Computed values

Task: estimate the PBEsol result for GeO<sub>4</sub>Si [No. 31].
Answer: density 5.281 g/cm3, mean nearest-neighbour distance 1.814 angstrom, unit cell dimension a 2.785 angstrom, b-axis lattice constant 8.649 angstrom, cell length c 4.301 angstrom and mean interatomic distance between germanium and its 6 nearest neighbouring atoms 1.878 angstrom

Task: estimate the PBE+D3(BJ) result for Br substituting for Se in NbSn3S6Se2 [P-3m1] (1 in 6).
Answer: energy of substitution -0.48 eV

Task: estimate the RPBE+D3 result for a 2D sheet of BiS<sub>3</sub>Sb [No. 62] (2 monolayers).
Answer: E<sub>vac</sub> − E<sub>VBM</sub> 5.29 eV

Task: estimate the PBEsol result for the (11-20) facet of h-O<sub>3</sub>W [No. 191] (slab thickness = 8.6 Å).
Answer: E<sub>vac</sub> − E<sub>VBM</sub> 6.87 eV

Task: estimate the rev-vdW-DF2 result for Cu<sub>Ni</sub> in NiAs-type NiTe [No. 194] (doped at 1 in 16, biaxially strained by +0.5% in the (0001) plane) (remark: doubtful: it includes the strain energy of another functional's geometry).
Answer: energy of substitution 0.43 eV

Task: estimate the SCAN result for fcc Pb.
Answer: cell volume per atom 30.7 Å³ per atom
When it is measured, the volume is 30.33 Å³/atom (diffraction).

Task: estimate the PBEsol result for neutral B<sub>i</sub> in B<sub>6</sub>Y [No. 221] (28-atom cell, Y-rich growth conditions).
Answer: ΔE<sub>f</sub> 3.91 eV

Q: What does PBEsol give for Li<sub>2</sub>N<sub>2</sub>Sn [No. 164]?
A: The unit cell dimension a is 3.257 angstrom and the cell length c is 5.441 angstrom.

Task: estimate the r²SCAN+D3(BJ) result for LaGaO3 [Imma].
Answer: cell volume per atom 11.7 Å³ per atom
In the lab, LaGaO3 (Pnma) shows a volume of 11.78 Å³/atom (diffraction).

Task: estimate the RPBE result for the (11-20) facet of Cd<sub>2</sub>FN [No. 166] (slab thickness = 3.5 Å).
Answer: work function 3.95 eV

Q: What does MACE-MPA-0+D3(BJ) (machine-learned potential) give for H<sub>3</sub>Li<sub>2</sub>Na [No. 164]?
A: The formation energy per atom is -0.43 eV atom⁻¹.

Task: estimate the PBEsol result for In substituting for Sn in SnSiGe2 [P3m1] (25% In).
Answer: unit cell dimension a 4.063 angstrom, cell length c 6.890 angstrom, ⟨d<sub>NN</sub>⟩ (dopant site, 4-fold coordination) 2.565 angstrom and relative change in mean atomic volume -0.723 %

Q: What does AM05 give for Ge3C [P-4m2]?
A: The D(E) averaged from about 0.4 eV below to about 0.4 eV above E<sub>F</sub> is 0.139 states/eV per atom and the mixing energy relative to C and Ge in the Fd-3m structure is 550.7 meV per atom.

Task: estimate the PW91 result for the (10-10) facet of Al<sub>2</sub>Zn [No. 164] (slab thickness = 12.1 Å).
Answer: D(E) averaged from about 0.2 eV below to about 0.2 eV above E<sub>F</sub> 0.350 states/eV per atom

Q: What does HSE06+D3(BJ) give for a 2D sheet of 4H-GaSe (2 monolayers)?
A: The electron affinity is 3.60 eV.
Measurements on GaSe (phase not stated) find an electron affinity of 3.35 eV.

Q: What does PET-OMAD-S (machine-learned potential) give for PbSe<sub>4</sub>Sn<sub>3</sub> [No. 221]?
A: The bulk elastic modulus is 49 GPa.

Q: What does r2SCAN give for the (100) facet of AgF<sub>6</sub>PdRb<sub>2</sub> [No. 139] (slab thickness = 12.2 Å)?
A: The D(E) averaged from about 0.2 eV below to about 0.2 eV above E<sub>F</sub> is 0.351 states/eV per atom.

Task: estimate the PET-OMAD-S (machine-learned potential) result for Ge<sub>2</sub>S<sub>3</sub>Se [No. 166].
Answer: second-order elastic constant C<sub>44</sub> 31.42 GPa, highest Γ-point phonon frequency of the simulation cell 343.6 cm-1, Poisson's ratio ν<sub>H</sub> in the Hill approximation 0.233, polycrystalline longitudinal sound velocity 4.784 km/s, polycrystalline shear wave velocity 2.821 km/s and elastic Debye temperature θ<sub>D</sub> 345.7 K

Task: estimate the MACE-MPA-0 (machine-learned potential) result for the (001) facet of Co [No. 225] (slab thickness = 10.4 Å).
Answer: specific surface energy 2.61 J m⁻²
In the lab, Co (Fm-3m) shows a mean surface energy of 2.282 J/m² (high temperature, near melting point).

Q: What does LDA give for P<sub>Si</sub> (next to 4 Si) in Si<sub>3</sub>Sn [No. 160] (1 of 21 replaced) (remark: doubtful)?
A: The total spin magnetic moment of the cell is 0.001 μ_B and the largest local spin magnetic moment μ<sub>spin</sub> is 0.000 μ_B.

Task: estimate the AM05 result for Pb<sub>Sb</sub> in BiPt<sub>2</sub>SbY<sub>2</sub> [No. 160] (1 of 4 replaced) (remark: doubtful: it includes the strain energy of another functional's geometry).
Answer: energy of substitution 1.03 eV

Task: estimate the PET-OMAD-S (machine-learned potential) result for the (11-20) facet of Ca<sub>2</sub>N [No. 166] (slab thickness = 8.9 Å).
Answer: specific surface energy 0.69 J m⁻²

Q: What does PBE give for ZrSn2GeSi2N8 [Pm]?
A: The cell volume per atom is 13.9 Å³ per atom.

Q: What does TPSS give for C<sub>3</sub>GeSiSn [No. 8] (remark: doubtful)?
A: The electron effective mass m* is 0.31 mₑ.

Task: estimate the PBEsol result for W2MoGe2Si4 [Fmm2].
Answer: formation energy per atom -0.35 eV atom⁻¹

Q: What does PBE give for N<sub>2</sub>RuW [No. 156]?
A: The D(E) averaged from about 0.2 eV below to about 0.2 eV above E<sub>F</sub> is 0.552 states/eV per atom and the mean Fermi velocity ⟨v<sub>F</sub>⟩ is 3.839 10⁵ m/s.

Task: estimate the HSEsol result for the (11-20) facet of HgTe<sub>2</sub>Zn [No. 160] (slab thickness = 4.4 Å).
Answer: E<sub>vac</sub> − E<sub>VBM</sub> 5.75 eV

Q: What does r²SCAN+SOC give for the (11-20) facet of CuPt-ordered AsGa<sub>2</sub>Sb [No. 160] (slab thickness = 10.4 Å) (remark: doubtful: it includes the strain energy of another functional's geometry)?
A: The specific surface energy is 0.56 J m⁻².

Q: What does PBEsol give for VSnH [P-6m2]?
A: The D(E) averaged from about 0.4 eV below to about 0.4 eV above E<sub>F</sub> is 0.803 states/eV per atom.

Q: What does HSE06@PBE give for Al<sub>2</sub>InP<sub>3</sub> [No. 156]?
A: The theoretical direct gap E<sub>g</sub>,dir is 2.741 eV.

Task: estimate the PBEsol result for C<sub>N</sub> (next to 4 Hf and 2 Zr) in HfN<sub>2</sub>Zr [No. 51] (1 of 16 replaced).
Answer: unit cell dimension a 5.417 angstrom, b-axis lattice constant 3.150 angstrom, cell length c 5.456 angstrom, ⟨d<sub>NN</sub>⟩ (dopant site, 6-fold coordination) 2.263 angstrom and relative change in mean atomic volume 0.494 %

Task: estimate the r2SCAN result for the (001) facet of O<sub>3</sub>PdSr<sub>2</sub> [No. 71] (slab thickness = 19.1 Å).
Answer: electron affinity 2.37 eV